Calculations on AlGa2BP4 (#156) with r²SCAN yield a lattice constant a of 3.691 Å, a lattice constant c of 12.34 Å, a density of 3.435 g/cm³ and a mean distance to the nearest neighbour of 2.217 Å.
Calculations on La3Bi6SbAs2 (C2/m) (+0.5% biaxial strain in the (010) plane) with r²SCAN yield a lattice constant a of 12.65 Å, a lattice constant b of 6.600 Å, a lattice constant c of 8.534 Å, a density of 9.136 g/cm³, a mean distance to the nearest neighbour of 3.252 Å and a shortest distance from As to its first shell of neighbours of 3.182 Å.
Calculations on Al4SiGe3P4 (#8) with r²SCAN yield a lattice constant a of 19.43 Å, a lattice constant b of 3.902 Å, a lattice constant c of 6.751 Å, a density of 3.121 g/cm³, a mean distance to the nearest neighbour of 2.375 Å and a β of the conventional cell of 96.64 °.
In experiments on OsBaO3 (Pm-3m) at ambient pressure, a = 4.026 Å (polycrystal). With r²SCAN, we obtain for cubic OsBaO3 (under 16 GPa pressure) a lattice constant a of 3.924 Å, a density of 10.32 g/cm³, a mean distance to the nearest neighbour of 2.124 Å, a shortest distance from O to its first shell of neighbours of 1.962 Å, a longest distance from O to its first shell of neighbours of 1.962 Å and a change in volume of -6.573 %.
Calculations on ZnCd3STe3 (#38) with r²SCAN yield a lattice constant a of 4.409 Å, a lattice constant b of 8.949 Å, a lattice constant c of 12.54 Å, a density of 5.487 g/cm³, a mean distance to the nearest neighbour of 2.648 Å and a mean distance from Cd to its 4 nearest neighbours of 2.765 Å.
With r²SCAN, we obtain for Ga3In5P8 (#160) a lattice constant a of 4.055 Å, a lattice constant c of 79.81 Å, a density of 4.519 g/cm³ and a mean distance to the nearest neighbour of 2.450 Å.
With HSE06, we obtain for CsRb2At3 (P-3m1) a lattice constant a of 5.472 Å, a lattice constant c of 13.44 Å, a density of 4.450 g/cm³, a mean distance to the nearest neighbour of 3.851 Å and a mean distance from Rb to its 6 nearest neighbours of 3.829 Å.
With r²SCAN, we obtain for Al6RhNi3Nb2 (#107) (under 5 GPa pressure) a lattice constant a of 4.054 Å, a lattice constant c of 19.36 Å, a density of 6.540 g/cm³, a mean distance to the nearest neighbour of 2.528 Å, a shortest distance from Ni to its first shell of neighbours of 2.448 Å and a longest distance from Ni to its first shell of neighbours of 2.512 Å.
Calculations on Mg4ZnSe5 (R3m) with HSE06 yield a lattice constant a of 4.171 Å, a lattice constant c of 51.21 Å, a density of 3.599 g/cm³, a mean distance to the nearest neighbour of 2.542 Å, a shortest distance from Mg to its first shell of neighbours of 2.559 Å and a longest distance from Mg to its first shell of neighbours of 2.582 Å.
Calculations on GaTi3C (#63) with r²SCAN yield a lattice constant a of 3.133 Å, a lattice constant b of 10.67 Å, a lattice constant c of 8.402 Å, a density of 5.327 g/cm³, a mean distance to the nearest neighbour of 2.231 Å and a mean distance from C to its 6 nearest neighbours of 2.118 Å.
Calculations on W2Mo3 (I4/mmm) with r²SCAN yield a lattice constant a of 3.157 Å, a lattice constant c of 15.79 Å, a density of 13.83 g/cm³ and a mean distance to the nearest neighbour of 2.734 Å.
With r²SCAN, we obtain for Zn2ZrSb (#119) a lattice constant a of 4.007 Å, a lattice constant c of 9.254 Å, a density of 7.684 g/cm³ and a mean distance to the nearest neighbour of 2.833 Å.